Task: estimate the HISS result for monoclinic Bi3Cs3Te2SSe3 (space group No. 8).
Answer: calculated band gap 1.8 eV

Task: estimate the MACE-MPA-0 (machine-learned potential) result for hexagonal InZr2 (space group No. 194).
Answer: volume 22 Å³/atom

Task: estimate the HSE06 result for RuNi2Cu (space group P-6m2) (+1% biaxial strain in the (11-20) plane).
Answer: volume 12 Å³/atom

Q: What does vdW-DF2 give for tetragonal YLaSbN2 (space group No. 107)?
A: The formation energy is -0.9 eV/atom.

Task: estimate the CAM-B3LYP result for AgHg2GaSe4 (space group I-42m).
Answer: calculated band gap 2.8 eV

Task: estimate the SevenNet-l3i5 (machine-learned potential) result for orthorhombic Ag5Ti3 (space group No. 38).
Answer: volume 17 Å³/atom

Task: estimate the SOGGA result for triclinic SnAgCuBaS3Se (space group No. 1).
Answer: mean electron effective mass 0.31 m_e

Task: estimate the HSE06 result for NaBaLaBr6 (space group P3).
Answer: lattice constant a 8.185 Å, lattice constant c 4.802 Å, density 4.641 g/cm³ and mean distance to the nearest neighbour 3.120 Å

Task: estimate the GGA-PBEsol result for orthorhombic ZnNa2SiS2Se2 (space group No. 42) (+2.4% (010) biaxial strain, out-of-plane dimension fixed).
Answer: energy relative to the unstrained cell 8.317 meV/atom and mean in-plane stress, positive in tension 2.188 GPa

Task: estimate the PBEsol+D3(BJ) result for hexagonal AgAlO2 (silver aluminum oxide) (space group No. 194) ([0001] axis strained uniaxially by +3%).
Answer: volume 11 Å³/atom
Experiment gives unstrained AgAlO2 (P63/mmc) a volume of 11.09 Å³/atom (diffraction).

Task: estimate the vdW-DF2 result for monoclinic Re3S2SeTe3 (space group No. 8) (at 6 GPa).
Answer: density of states within about 0.2 eV of the Fermi level 0.566 states/eV per atom

Q: What does rev-vdW-DF2 give for tetragonal Bi2Ca2Sr2S (space group No. 139) (remark: without LO-TO splitting)?
A: The highest zone-center phonon frequency is 394 cm-1.

Q: What does vdW-DF-cx give for tetragonal AuRbC2 (space group No. 123) ([001] axis strained uniaxially by -3%)?
A: The volume is 25 Å³/atom.

Q: What does DD-r2SCANH give for KNbO3 (space group Amm2) (+1.6% biaxial strain in the (010) plane)?
A: The calculated band gap is 4.1 eV.

Q: What does PET-MAD-S 1.6 (machine-learned potential) give for RuPt2CuAl2 (space group P-4m2)?
A: The lowest optical phonon at the zone centre (negative if imaginary) is 75.39 cm⁻¹.

Q: What does HSE06 give for orthorhombic Si2CGe (space group No. 25) ([010] axis strained uniaxially by -2.25%)?
A: The density of states within about 0.2 eV of the Fermi level is 0.025 states/eV per atom and the uniaxial stress, positive in tension is -5.256 GPa.

Task: estimate the GGA-PBEsol result for orthorhombic Mn2LaGe2N (space group No. 65) (under biaxial strain of +1% in the (001) plane).
Answer: density of states within about 0.4 eV of the Fermi level 0.668 states/eV per atom, highest zone-centre vibration of the computed cell 515.4 cm⁻¹, largest spin moment on one atom 2.143 μB, energy relative to the unstrained cell 2.451 meV/atom and mean in-plane stress, positive in tension 2.640 GPa

Task: estimate the MACE-MPA-0 (machine-learned potential) result for full-Heusler Co2MnSi (under biaxial strain of +3% in the (110) plane) (remark: without LO-TO splitting).
Answer: highest zone-center phonon frequency 327 cm-1

Task: estimate the BEEF-vdW result for cubic PdNb3 (space group No. 223) (remark: without LO-TO splitting).
Answer: highest zone-center phonon frequency 238 cm-1

Task: estimate the rVV10 result for trigonal ordered TaSe0.75S1.25 (space group No. 156).
Answer: density of states within about 0.4 eV of the Fermi level 0.500 states/eV per atom, shear modulus (Hill average) 28.83 GPa, Young's modulus (Hill average) 71.32 GPa, elastic constant C11 144.5 GPa, elastic constant C12 29.71 GPa and elastic constant C13 15.23 GPa

Q: What does r²SCAN give for Au2HgGeTe4 (space group I-42m)?
A: The formation energy is -0.1 eV/atom.

Q: What does r²SCAN give for rhombohedral WNiF6 (space group No. 148)?
A: The volume is 13 Å³/atom.

Task: estimate the HSE06 result for tetragonal PtV3GeSi3 (space group No. 99).
Answer: volume 13 Å³/atom

Task: estimate the HISS result for ZnRhF6 (space group R-3) (+1.6% biaxial strain in the (0001) plane).
Answer: largest spin moment on one atom 0.719 μB, energy relative to the unstrained cell 0.674 meV/atom and mean in-plane stress, positive in tension 0.526 GPa